r²SCAN run on ZrMoGe2Si2 [C2/m] finished: calculated band gap = 0.0 eV
GGA-PBEsol run on Y2MnCo2 [Immm] finished: lowest zone-centre optic mode frequency (negative when imaginary) = 111.8 cm^-1
HSE run on K6O2Te [P-31m, #162] finished: lowest zone-centre optic mode frequency (negative when imaginary) = 25.02 cm^-1
r²SCAN run on MgTiAg4 [Cmmm, #65] finished: DOS near EF (about ±0.2 eV) = 0.443 states/eV per atom
LDA run on ordered In0.8Ga0.2Sb [Imm2, #44] finished: V/N = 33 Å^3/atom
GGA-PBEsol run on chalcopyrite BeSiN2 [I-42d], +0.75% biaxial strain in the (100) plane finished: V/N = 8 Å^3/atom; vs measured: unstrained BeSiN2 (Pna21): volume = 8.36 Å³/atom (diffraction)
GGA-PBEsol run on Li3Co4Ni2Ge3 [Imm2, #44] finished: V/N = 11 Å^3/atom
GGA-PBEsol run on PbGeO4 [Pnc2, #30] finished: lowest zone-centre optic mode frequency (negative when imaginary) = 91.14 cm^-1
rev-vdW-DF2 run on TlBr2I [C2/m] finished: formation energy from the elements = -0.7 eV/atom
r²SCAN run on NbIr3 [P63/mmc] finished: DOS near EF (about ±0.4 eV) = 0.377 states/eV per atom
r²SCAN run on Hg2Zn3S4Se [R3m, #160] (remark: doubtful) finished: directionally averaged lattice thermal conductivity κL at 300 K = 1.162 W/m-K, lattice thermal conductivity parallel to c (300 K) = 0.307 W/m-K, mean κ_lat of the monoisotopic crystal at T = 300 K = 1.186 W/m-K
GGA-PBEsol run on YLuO3 [R32] finished: Hill shear modulus = 68.36 GPa, isotropic Young's modulus in the Voigt–Reuss–Hill (VRH) scheme = 178.6 GPa, elastic stiffness constant C11 = 279.2 GPa, elastic stiffness constant C12 = 139.9 GPa, elastic stiffness constant C13 = 99.84 GPa
HISS+SOC run on Lu2O2S [P-3m1] finished: calculated Eg^dir = 4.706 eV; vs measured: optical gap = 4.48 eV (at an unstated temperature, by diffuse reflectance, on a powder)
r²SCAN+rVV10 run on NaCd2AlSe3S [Cm] finished: electron effective mass m* = 0.18 m_0
GGA-PBEsol run on PtGeSi [P4/nmm, #129] finished: calculated band gap = 0.0 eV
GGA-PBEsol run on TlAt [Fm-3m, #225] finished: direction-averaged optical dielectric constant = 8.252, n_avg (long-wavelength limit, mean over directions) = 2.873, linear birefringence (e-ray index minus o-ray index) = 0.000
rVV10 run on CaMgBiCl [R-3m] finished: bulk elastic modulus = 38 GPa
HISS run on MgMoO4 [C2/c] (remark: doubtful) finished: electron effective mass m* = 4.61 m_0
mTASK run on delafossite PdCoO2 [R-3m, #166] finished: DOS near EF (about ±0.2 eV) = 0.112 states/eV per atom
SevenNet-0 (machine-learned potential) run on K3RbBeAs2 [R3m, #160] finished: V/N = 37 Å^3/atom
GGA-PBEsol run on AgAlSeTe [Cc, #9] finished: directional harmonic mean hole mass ⟨1/mh*⟩⁻¹ = 0.250 m_0, Hill shear modulus = 17.98 GPa, isotropic Young's modulus in the Voigt–Reuss–Hill (VRH) scheme = 48.67 GPa, maximum phonon frequency at Γ (simulation cell) = 344.5 cm^-1, Voigt-Reuss-Hill Poisson ratio ν_VRH = 0.353, vL (polycrystal) = 3.872 km/s
HSE run on CoPt3 [Pm-3m] finished: DOS near EF (about ±0.2 eV) = 0.574 states/eV per atom, spin polarization P close to the Fermi level = 2.55 %, maximum atom-resolved spin moment = 2.502 μ_B; vs measured: ordered moment = 1.64 μB (L1_2 ordered, for Co, bulk, chemically ordered, polarized neutron scattering)
r²SCAN run on V2Ru3 [I4/mmm] finished: formation energy from the elements = -0.2 eV/atom
GGA-PBEsol run on ScCu2In3 [P6/mmm] finished: DOS near EF (about ±0.2 eV) = 0.372 states/eV per atom
TASK run on Mn2CdZnO4 [I-42m, #121], in the unit cell of Mg2CdZnO4 finished: total magnetic moment per atom = 1.2 Bohr magnetons per atom
r²SCAN+D3(BJ) run on Al2Cl2IBr3 [P1] finished: volumetric mass density = 3.701 g/cm³, average nearest-neighbor distance ⟨dNN⟩ = 2.442 Å, cell parameter a = 6.188 Å, b lattice parameter = 6.372 Å, unit-cell edge length c = 6.674 Å, average nearest-neighbor distance around Br (CN = 2) = 2.503 Å
HSE run on ZnAlSbS [R3m, #160], in the unit cell of ZnAlAsS finished: calculated band gap = 0.6 eV
BEEF-vdW run on Zn2OS [I-42d], -3.6% biaxial strain in the (100) plane finished: V/N = 16 Å^3/atom
evGW0@r²SCAN run on Cs2Cd2BrCl5 [Cm], on the lattice of Cs2Pb2BrCl5 finished: calculated Eg^dir = 5.252 eV
GGA-PBEsol run on Be2SnGeAs4 [I-4], -1% biaxial strain in the (001) plane finished: lowest zone-centre optic mode frequency (negative when imaginary) = 82.15 cm^-1
r²SCAN run on KNaZn2Sb2 [P-3m1, #164] finished: V/N = 28 Å^3/atom
GGA-PBEsol run on Mn4HgSeTe4 [I-4, #82] (remark: not the ground state) finished: formation energy from the elements = 0.0 eV/atom